Li2TaNbO6 (No. 25) was studied in PBEsol (remark: without LO-TO splitting), where its highest zone-center phonon equals 874 cm⁻¹. Experimentally, Si0.5Ge0.5 (diamond-type random alloy, Fd-3m) has a highest zone-centre phonon of 490 cm⁻¹ (film, 300 K, Raman scattering). Within GFN1-xTB (tight binding), wurtzite Si0.5Ge0.5 (-2.4% equibiaxial strain in (11-20)) (remark: without LO-TO splitting) is found to have a highest zone-center phonon of 355 cm⁻¹. Within PET-MAD-S 1.6 (machine-learned potential), AgCu2Sb (No. 216) (P = 6 GPa) (remark: without LO-TO splitting) is found to have a highest zone-center phonon of 148 cm⁻¹. InGaPAs (No. 160) (+1% equibiaxial strain in (0001)) was studied in PET-OMat-S (machine-learned potential) (remark: without LO-TO splitting), where its highest zone-center phonon equals 300 cm⁻¹. Within SevenNet-l3i5 (machine-learned potential), ZrSi2Ge3 (No. 119) (remark: without LO-TO splitting) is found to have a highest zone-center phonon of 369 cm⁻¹. Na4AgAlSn2 (C2/m) was studied in PET-OMAD-S (machine-learned potential) (remark: without LO-TO splitting), where its highest zone-center phonon equals 347 cm⁻¹. CrB-type YGe (No. 63) was studied in LDA (remark: without LO-TO splitting), where its highest zone-center phonon equals 216 cm⁻¹. When KLuS2 (R-3m) at ambient pressure is measured, the highest zone-centre phonon is 287 cm⁻¹ (single crystal, 300 K, Raman). KLuS2 (No. 166) (P = 0.5 GPa) was studied in PBEsol (remark: without LO-TO splitting), where its highest zone-center phonon equals 286 cm⁻¹. Within PET-OMat-S (machine-learned potential), ordered AlP0.4As0.6 (No. 160) (remark: without LO-TO splitting) is found to have a highest zone-center phonon of 444 cm⁻¹. Within PBE, YSc2InN4 (No. 10) (+0.5% axial strain in the [001] direction) (remark: without LO-TO splitting) is found to have a highest zone-center phonon of 593 cm⁻¹. GaRu3C (No. 221) (using the ZrRu3C cell parameters) was studied in PET-OMat-S (machine-learned potential) (remark: without LO-TO splitting), where its highest zone-center phonon equals 443 cm⁻¹. O1-NiO2 (P-3m1) (+1% biaxial strain in the (0001) plane) was studied in PBE+D3(BJ) (remark: without LO-TO splitting), where its highest zone-center phonon equals 618 cm⁻¹. In experiments on TiO2 (P42/mnm), the highest zone-centre phonon is 826 cm⁻¹ (rutile, Raman). Within rigid-ion Morse (force field), rutile TiO2 (P42/mnm) (remark: without LO-TO splitting) is found to have a highest zone-center phonon of 882 cm⁻¹. Measurements on LiCl (Fm-3m) find a highest zone-centre phonon of 201 cm⁻¹ (film, far-infrared transmission). wurtzite LiCl was studied in PBEsol (remark: without LO-TO splitting), where its highest zone-center phonon equals 372 cm⁻¹. CaSe2 (No. 139) was studied in PBE+D3(BJ) (remark: without LO-TO splitting), where its highest zone-center phonon equals 250 cm⁻¹. HfZr4CN4 (No. 166) was studied in MACE-MPA-0 (machine-learned potential) (remark: without LO-TO splitting), where its highest zone-center phonon equals 531 cm⁻¹. B2 ScRu (Pm-3m) was studied in PBE (remark: without LO-TO splitting), where its highest zone-center phonon equals 209 cm⁻¹. Within PBEsol, Cu2GaInO4 (P-3m1) (remark: without LO-TO splitting) is found to have a highest zone-center phonon of 724 cm⁻¹. CuZnSn2O6 (No. 146) was studied in SevenNet-0 (machine-learned potential) (remark: without LO-TO splitting), where its highest zone-center phonon equals 557 cm⁻¹. Within PBEsol, SnAu3 (I4/mmm) (remark: without LO-TO splitting) is found to have a highest zone-center phonon of 127 cm⁻¹. antifluorite K2Se was studied in PBE (remark: without LO-TO splitting), where its highest zone-center phonon equals 118 cm⁻¹. 1T-HfSe2 (P-3m1) was studied in optB88-vdW (remark: without LO-TO splitting), where its highest zone-center phonon equals 219 cm⁻¹. Within PBEsol+D3, Ga2TeSe (R3m) (-1.5% biaxial strain in the (0001) plane) (remark: without LO-TO splitting) is found to have a highest zone-center phonon of 310 cm⁻¹. WNi2Al (Fm-3m) (at 8 GPa) was studied in PET-OMAD-S (machine-learned potential) (remark: without LO-TO splitting), where its highest zone-center phonon equals 324 cm⁻¹. Within PET-OMat-S (machine-learned potential), Cs2SnClI5 (No. 107) (remark: without LO-TO splitting) is found to have a highest zone-center phonon of 246 cm⁻¹. Within PBE, InAlAsSb (No. 160) (-0.5% axial strain in the [0001] direction) (remark: without LO-TO splitting) is found to have a highest zone-center phonon of 332 cm⁻¹. Within PBE+D3(BJ), AsF5 (No. 87) (remark: without LO-TO splitting) is found to have a highest zone-center phonon of 728 cm⁻¹. TaV2C3 (No. 187) was studied in PBE (remark: without LO-TO splitting), where its highest zone-center phonon equals 780 cm⁻¹. Within PET-OMAD-S (machine-learned potential), Sn3SeTe2 (No. 164) (-0.75% equibiaxial strain in (0001)) (remark: without LO-TO splitting) is found to have a highest zone-center phonon of 137 cm⁻¹. Within PET-OMat-S (machine-learned potential), LiPd4Au2Cd (Pmmm) (remark: without LO-TO splitting) is found to have a highest zone-center phonon of 352 cm⁻¹. Within r²SCAN, SnZrO3 (R3m) (+0.5% biaxial strain in the (0001) plane) (remark: without LO-TO splitting) is found to have a highest zone-center phonon of 577 cm⁻¹. ordered Ge0.5Si0.5O2 (No. 65) (+1% equibiaxial strain in (001)) was studied in PBEsol (remark: without LO-TO splitting), where its highest zone-center phonon equals 859 cm⁻¹.